Calculated properties

| crystal | symmetry | system | theory | remark | result | experimental value |
|---|---|---|---|---|---|---|
| hafnium zirconium tin sulfide (Hf₂ZrSn₂S₁₀) | Cm | two-dimensional (2D) nanosheet, thickness of 2 layers | r2SCAN+rVV10 | - | EA 5.8 eV | - |
| CsSbF4 | C2 | - | hybrid DFT (HSE06) | - | atomic volume 23 Å3/atom | CsSbF4 (Pbam): volume = 20.03 Å³/atom (diffraction) |
| WMoSeTe₃ | - | neutral W vacancy (V(W)) in a sheet, calculated in a cell of 36 atoms | hybrid DFT (HSE06) | doubtful | ionization energy 5.0 eV | - |
| indium aluminum phosphide (In₅AlP₆) | Pmm2 | neutral P vacancy (V(P)) (site 3 of 4), calculated in a cell of 24 atoms | r2SCAN+D4 | doubtful: the moment doesn't fit the electron count, so bands are partly filled on this k-mesh | net μ_spin per cell 0.885 μ_B; highest spin moment of any atom 0.105 μ_B | - |
| CaPtSiGe₂ | I4mm | (100) surface, 13.1 Å slab | DFT (LDA) | doubtful: it includes the strain energy of another functional's geometry | surface energy per unit area 1.0 J/m² | - |
| ZnInPS | R3m | (112̄0) surface, 4.0 Å slab | hybrid DFT (HSE06) | - | theoretical minimum vertical band gap 3.085 eV | - |
| magnesium nickel oxide (MgNi₂O₄) | I4₁/amd | Ga-for-Mg substitution (Ga(Mg)), 1/4 substitution | DFT (LDA) | - | net μ_spin per cell 9 μ_B; highest spin moment of any atom 0.872 μ_B | - |
| Cr-Rh compound CrRh₃ | Pm3̄m | - | DFT (PBEsol) | - | DOS within ~0.4 eV of E_F 0.979 states/eV per atom; spin polarisation in the vicinity of the Fermi level 34.49 %; highest spin moment of any atom 1.672 μ_B | - |
| lanthanum lutetium oxide | P3m1 | (112̄0) surface, 7.5 Å slab | AM05 | - | EA 0.7 eV | - |
| niobium ruthenium germanide (NbRuGe) | P6̄m2 | (112̄0) surface, 4.2 Å slab | MGGAC | doubtful | DOS within ~0.2 eV of E_F 0.778 states/eV per atom | - |
| In₂Ga₄Te₃S₃ | Cm | two-dimensional (2D) nanosheet, 1-layer slab | r2SCAN+D3(BJ) | doubtful | ionization energy 5.8 eV | - |
| chromium hafnium arsenide (CrHfAs₂) | P3̄m1 | Zr-for-Hf substitution (Zr(Hf)), 1/8 substitution | DFT (r2SCAN) | - | unit-cell edge length a 3.710 Å; lattice parameter c 6.218 Å; mean dopant-site bond length (CN = 8) 2.834 Å; volume change per atom 0.220 % | - |